Simulation summary

| crystal | space group | case | functional | remark | calculated energy gap [eV] | measured |
|---|---|---|---|---|---|---|
| Ba2TlAlO5 | Imma | - | DFT-HSE06 | - | 0.54 | - |
| HfTa4NbC6 | P3m1 | - | HSE12s | - | 0.00 | - |
| ScHf<sub>3</sub>Ti<sub>2</sub> | Amm2, orthorhombic | - | HSE03 | - | 0.00 | - |
| MgTe | P-3m1, trigonal | - | PBE0 | - | 3.34 | MgTe (F-43m): band gap = 3.6 eV |
| CaSc<sub>2</sub>ZrO<sub>6</sub> | R3, rhombohedral | +3.6% shear strain between [11-20] and [0001] | DFT-PBEsol | - | 4.30 | - |
| 15R-ZnS | R3m, rhombohedral | +1.6% biaxial strain in the (0001) plane | DFT-HSE06 | - | 3.33 | unstrained ZnS (cubic, F-43m): band gap = 3.8 eV (single crystal) |
| HfRh<sub>2</sub>Zn | Immm, orthorhombic | - | HSE12 | - | 0.00 | - |
| Rb2CdHgSb2 | P-6m2 | - | HSE03 | - | 0.00 | - |
| BiAlTe3 | P21/m | - | PBE0-1/3 | doubtful: the k-mesh, or the interpolation on it, may be too coarse | 1.42 | - |
| Ba2TiMnSe6 | P-3m1 | +0.75% biaxial strain in the (0001) plane | PBEsol+DMFT | not the ground state | 0.00 | - |
| AgScSe<sub>2</sub> | I-42d, tetragonal | on the lattice of AgInSe2 | MS-PBEl | - | 1.87 | - |
| GaAl<sub>3</sub>N<sub>2</sub>P<sub>2</sub> | Pm, monoclinic | +4.5% uniaxial strain along [001] | DFT-HSE06 | - | 1.22 | - |
| GeSn<sub>2</sub>SiO<sub>8</sub> | Cmm2, orthorhombic | on the lattice of HfSn2SiO8 | DFT-HSE06 | - | 2.55 | - |
| TaRhRuCu | F-43m, cubic | - | HISS | - | 0.00 | - |
| BN | P-6m2, hexagonal | +1.5% uniaxial strain along [0001], other dimensions held | DFT-HSE06 | - | 5.68 | unstrained BN (P-6m2): optical gap = 6.04 eV (deep-UV cryogenic micro-photoluminescence of the exciton) |
| CsAuCdSe2 | Cmme | -1.5% biaxial strain in the (001) plane | RS-DDH | - | 2.98 | - |
| AgAuI<sub>2</sub> | P6<sub>3</sub>/mmc, hexagonal | - | MS2 | - | 1.32 | - |
| CaPtAs<sub>2</sub>O<sub>8</sub> | C2/m, monoclinic | +1% biaxial strain in the (001) plane | PBE0 | - | 4.03 | - |
| Sr<sub>4</sub>CaCdO<sub>6</sub> | C2/m, monoclinic | - | DD-r2SCANH | - | 5.46 | - |
| PbSr<sub>3</sub>S<sub>4</sub> | P4/mmm, tetragonal | - | DD-r2SCANH | - | 2.42 | - |
| AgGaSTe | I2<sub>1</sub>2<sub>1</sub>2<sub>1</sub>, orthorhombic | - | DFT-HSE06 | - | 1.55 | - |
| Ag2InGaSe2Te2 | C2 | - | DFT-HSE06 | - | 1.14 | - |
| RbLiMoO<sub>4</sub> | I-4, tetragonal | - | AM05 | - | 4.54 | - |
| Zr<sub>3</sub>IrCoNiAl<sub>3</sub> | P-6, hexagonal | - | DFT-HSE06 | doubtful: it relaxed to a cell whose proportions differ from the given one's by over 8% | 0.00 | - |